zinc aluminate spinel (Fd-3m); r²SCAN; orientation-averaged Young's modulus: 282 GPa; isotropic Poisson's ratio: 0.280; vs measured: Young's modulus = 242 GPa (spinel, ceramic, fully dense)
pyrite-type rhodium diselenide; AM05; Rh spin magnetic moment m_s: 0.00 μ_B
orthorhombic arsenic pentoxide; vdW-DF2; atomic volume: 13.5 A^3/atom; vs measured: volume = 12.07 Å³/atom (diffraction)
monoclinic BiCdO2Cl (P2_1/m); r²SCAN; energy required to separate the solid into free neutral atoms: 3.42 eV/atom
Cu2MnAl Heusler alloy (Fm-3m); vdW-DF3-opt2; Mn spin magnetic moment m_s: 3.29 μ_B; vs measured: ordered moment = 4 μB (Heusler, for Mn)
otavite (cadmium carbonate) (R-3c), on the r2SCAN structure; RPA; ΔE_f: -1.49 eV/atom; vs measured: formation enthalpy = -750.6 kJ/mol
BeAlSiO4(OH) (P21/c); HSEsol; atomic volume: 8.5 A^3/atom; vs measured: volume = 8.67 Å³/atom (diffraction)
cubic Laves phase LuAl2 (Fd-3m); LDA; atomic volume: 18.2 A^3/atom